Simulation summary

[DFT-PBEsol] tetragonal BaCaO₆Ti₂ [P4/mmm, No. 123]: volumetric mass density = 5.108 g/cm³, ⟨d_NN⟩ = 2.099 Å, length of lattice vector a = 3.918 Å, lattice constant c = 7.817 Å, average distance from the Ca site to its 12 nearest neighbors = 2.718 Å
[DFT (r2SCAN)] monoclinic HfO₆SiZn₂ [P2₁/c, No. 14] (remark: doubtful): directionally averaged hole effective mass (harmonic mean) = 1.740 m_e
[PET-MAD-S 1.6 (machine-learned potential)] Sn6C5Ge [R3] (remark: without LO-TO splitting): highest Γ-point phonon frequency = 597 1/cm
[DFT-PBEsol] Co2Pt3Ni3 [Pmmm]: total magnetic moment per atom = 0.9 μB per atom
[DFT (LDA)] hexagonal SeTeZr [P-6m2, No. 187], uniaxial strain ε = +2% along [11-20]: volume = 26 Å³ per atom
[DFT-PBEsol] CaC2-III [C2/m]: volumetric mass density = 2.260 g/cm³, ⟨d_NN⟩ = 1.686 Å, length of lattice vector a = 7.077 Å, lattice parameter b = 3.782 Å, lattice constant c = 7.357 Å, conventional unit-cell parameter β = 106.9 deg; vs expt.: density = 2.17 g/cm³ (III, X-ray density), a = 7.226, b = 3.853, c = 7.376 Å (X-ray powder diffraction refinement, on the paper's own axes)
[hybrid DFT (HSE06)] tetragonal Se₃W [P4/ncc, No. 130]: calculated minimum vertical band gap = 0.750 eV
[DFT-PBE] rhombohedral PbS₂Zn [R-3m, No. 166] (remark: doubtful: the gap is so narrow that the bands may be inverted): directionally averaged hole effective mass (harmonic mean) = 0.307 m_e
[DFT-PBEsol] Y4PdGe8 [Pmm2], at 5 GPa: DOS near E_F (about ±0.4 eV) = 0.364 states/eV per atom
[DFT-PBEsol] tetragonal LaO₈Si₂Ta [I-4m2, No. 119]: incompressibility = 194 GPa
[MACE-MPA-0 (machine-learned potential)] defect chalcopyrite Al₂CdTe₄ [I-4, No. 82], +2% uniaxial deformation along [100], cell otherwise fixed: total energy per atom referenced to zero strain = 1.720 meV per atom, uniaxial normal stress (compression negative) = 0.790 GPa
[PBE+U] rhombohedral Mn₂O₆Sr₃ [R-3c, No. 167]: volume = 14 Å³ per atom
[DFT (r2SCAN)] trigonal PdRuSi₆Ti [P3m1, No. 156]: DOS near E_F (about ±0.2 eV) = 0.433 states/eV per atom
[SevenNet-0 (machine-learned potential)] monoclinic CMoNTi [Cm, No. 8]: formation energy per atom = -0.6 eV per atom
[SevenNet-l3i5 (machine-learned potential)] TiCrC2 [R-3m], -1.6% biaxial strain in the (11-20) plane: total energy per atom referenced to zero strain = 6.447 meV per atom, average of the two in-plane principal stresses (tension taken as positive) = -7.122 GPa
[GFN1-xTB (tight binding)] GeSi4C5 [R3m]: incompressibility = 197 GPa
[PET-OMAD-S (machine-learned potential)] hexagonal PW [P-6m2, No. 187]: isotropic shear modulus μ (Hill approximation) = 124.2 GPa, isotropic Young's modulus in the Voigt–Reuss–Hill (VRH) scheme = 318.7 GPa, c11 = 330.9 GPa, c12 = 138.3 GPa, c13 = 219.4 GPa, c33 = 481.8 GPa
[hybrid DFT (HSE06)] tetragonal As₂Ba₂O₂Zn₃ [I4/mmm, No. 139]: calculated minimum vertical band gap = 1.149 eV
[WC] monoclinic N₃Nb₂Ta [C2/m, No. 12]: DOS near E_F (about ±0.4 eV) = 0.192 states/eV per atom
[DFT-PBE] MnCoAlSi [F-43m]: calculated bandgap energy = 0.0 eV
[PW91] tetragonal BrCl₃Na₄ [P4/mmm, No. 123]: directionally averaged hole effective mass (harmonic mean) = 0.874 m_e
[DFT-PBE] rock-salt CHf [Fm-3m, No. 225], (001) plane strained biaxially by +1%, remaining dimensions unchanged (remark: without LO-TO splitting): highest Γ-point phonon frequency = 426 1/cm
[DFT-PBEsol] trigonal Co₂RhRu [P3m1, No. 156], +0.75% isotropic strain within the (0001) plane: length of lattice vector a = 2.638 Å, lattice constant c = 8.128 Å, volumetric mass density = 10.91 g/cm³, ⟨d_NN⟩ = 2.483 Å, shortest Co–X distance (X in the first shell) = 2.422 Å, maximum first-shell bond length around cobalt = 2.638 Å
[Stillinger-Weber (force field)] wurtzite HgTe, in the CdTe lattice: isotropic shear modulus μ (Hill approximation) = 14.42 GPa, isotropic Young's modulus in the Voigt–Reuss–Hill (VRH) scheme = 38.73 GPa, c11 = 61.52 GPa, c12 = 32.54 GPa, c13 = 29.51 GPa, c33 = 64.55 GPa; vs expt.: unstrained HgTe (F-43m): shear modulus = 14.6 GPa (290 K, Hill average from single-crystal stiffnesses), Young's modulus = 39.4 GPa (290 K, Hill average from single-crystal stiffnesses)